DFT results

KCuHfS3 in No. 63 | DFT (r2SCAN) | ε_inf: 6.53 | frequency of the softest optical mode at the Brillouin-zone center: 55 1/cm | ω_max(Γ) with LO–TO splitting: 344 1/cm
monoclinic lead(II) selenate | hybrid DFT (HSE06) | calculated energy band gap: 4.98 eV [experiment: band gap 4.3 eV (powder, diffuse reflectance)]
glaserite-type K3ScV2O8 | DFT (r2SCAN) | volume: 15.2 Å³/atom [experiment: volume 15.36 Å³/atom (293 K, diffraction)]
Li4CaP2 in No. 166 | hybrid DFT (HSE06) | total magnetic moment per atom: 0.00 μ_B/atom
BaNi2Ge in No. 194 | DFT (r2SCAN) | ρ_ph(300 K) along the most conductive axis: 14.02 uOhm cm | electrical resistivity anisotropy ratio (max/min): 29.78 | ρ_ph(77 K) from Ziman's formula with r2SCAN: 3.92 uOhm cm | temperature coefficient of the phonon-limited resistivity at 300 K in r2SCAN: 0.35 % per K | r2SCAN Drude scattering time τ at 300 K: 9.8 fs | plasma energy ħω_p (r2SCAN): 4.92 eV
Cs2OsWO8 in No. 121, gap: own, wavelength: 589, thickness: 500 | DFT (r2SCAN) | calculated energy of the absorption threshold above the fundamental gap: 0.03 eV | calculated E_P at the smallest direct gap: 0.02 eV | polarization-dependent absorption edge shift: 0.01 eV | absorption coefficient at 589 nm: 11.01 per μm | theoretical maximum solar cell efficiency for a film 500 nm thick: 19.0 % | refractive index n (λ = 589 nm): 1.67
CaZnPb in No. 186 | DFT (r2SCAN) | total magnetic moment per atom: 0.00 μ_B/atom
CsIO3 (caesium iodate) in No. 31, carriers: both | HSE06 with spin-orbit coupling where it matters | conduction-band effective mass: 0.68 m₀